Simulation summary

La2MoN2O2 (P-6m2, No. 187), pressure: 2.5 GPa by PBE+U => net magnetic moment μ 0.15 μB/atom
BiSb3Se3Te3, 2D sheet, biaxial in-plane strain ε = -1.2% by HSE06@PBE (remark: doubtful) => IP 4.89 eV
BiI (P63/mmc) by PET-OMAD-S (machine-learned potential) (remark: doubtful: it includes the strain energy of another functional's geometry) => energy per atom referenced to the C2/m structure 709.7 meV atom⁻¹
B2 ScAg by PBE => bulk modulus B 81 GPa
SnTeO4 (Cmmm, No. 65) by HSE06@PBE => computed Eg 1.38 eV
TaNiSi (F-43m, No. 216) by WC => computed Eg 0.00 eV
TaWN2 (P-6, No. 174), fixed TaNbN2 cell by PBEsol => density of states N(E) averaged over approximately EF ± 0.4 eV 0.487 states/eV per atom
beta-nickel monoaluminide by PBE => density of states N(E) averaged over approximately EF ± 0.2 eV 0.425 states/eV per atom, mean magnitude of the group velocity on the Fermi surface 7.258 10⁵ m/s, GH 71.68 GPa, Hill-averaged Young's modulus 186.9 GPa, elastic stiffness c11 204.4 GPa, elastic stiffness c12 136.1 GPa; vs expt.: shear modulus 70 GPa (single crystal, aggregate average of measured single-crystal constants), Young's modulus 190 GPa, C11 212 GPa (B2, single crystal, 298 K), C12 143 GPa (B2, single crystal, 298 K)